Task: estimate the HSE06@PBE result for ZnSi2O5 [Cmcm, orthorhombic].
Answer: theoretical smallest direct gap 6.315 eV

Task: estimate the GW (G₀W₀@PBE) result for HfSiO4 (hafnium silicate) [Cmmm, orthorhombic] (-1% isotropic strain within the (001) plane).
Answer: theoretical smallest direct gap 3.832 eV

Q: What does DFT-PBEsol give for LaYO3 (lanthanum yttrium oxide) [P-3m1, trigonal]?
A: The theoretical smallest direct gap is 3.862 eV.

Task: estimate the DFT-PBE result for cubic TaBiBa2O6 [Fm-3m, cubic] (+1% biaxial (110) strain at constant perpendicular cell length).
Answer: theoretical smallest direct gap 2.681 eV
Experiment gives TaBiBa2O6 (R-3) a band gap of 3.2 eV (film, 40 nm, optical absorption).

Task: estimate the PBE0 result for ScCuCs2Cl6 [P-3m1, trigonal] (keeping the Cs2CuAlCl6 lattice).
Answer: theoretical smallest direct gap 4.357 eV

Task: estimate the DFT-PBEsol result for H4MgO2Cl2 [C2/m].
Answer: theoretical smallest direct gap 5.312 eV

Task: estimate the HSE06@PBE result for SnF2 (stannous fluoride) [P4_12_12, tetragonal] (initialized in the P41212 phase).
Answer: theoretical smallest direct gap 4.891 eV

Task: estimate the PBE+D3(BJ) result for B4SbP3 [P-43m, cubic].
Answer: theoretical smallest direct gap 0.953 eV

Q: What does DFT-PBEsol give for a sheet of GaSe?
A: The theoretical smallest direct gap is 2.098 eV.

Q: What does rev-vdW-DF2 give for SnGeO4 [Cmmm, orthorhombic] (+1.6% strain applied along the [100] axis)?
A: The theoretical smallest direct gap is 0.331 eV.

Q: What does optB88-vdW give for WTeMo2O12 [Cm, monoclinic] (-1.5% isotropic strain within the (001) plane)?
A: The theoretical smallest direct gap is 0.409 eV.

Q: What does SCAN give for Na2PbO2 (sodium plumbite) [C2/c, monoclinic] (keeping the Ag2PbO2 lattice)?
A: The theoretical smallest direct gap is 2.050 eV.

Q: What does DFT-r2SCAN give for wurtzite magnesium telluride?
A: The theoretical smallest direct gap is 3.207 eV.
In the lab, it shows a band gap of 3.49 eV (β, wurtzite, direct).

Q: What does PBE0@PBE give for thortveitite-type magnesium pyroarsenate (+3% biaxial (010) strain at constant perpendicular cell length)?
A: The theoretical smallest direct gap is 5.512 eV.

Task: estimate the DFT-PBE result for HfAl2BaO6 [R32, rhombohedral].
Answer: theoretical smallest direct gap 3.179 eV

Q: What does LAK give for Al3YO6 [R3, rhombohedral]?
A: The theoretical smallest direct gap is 6.091 eV.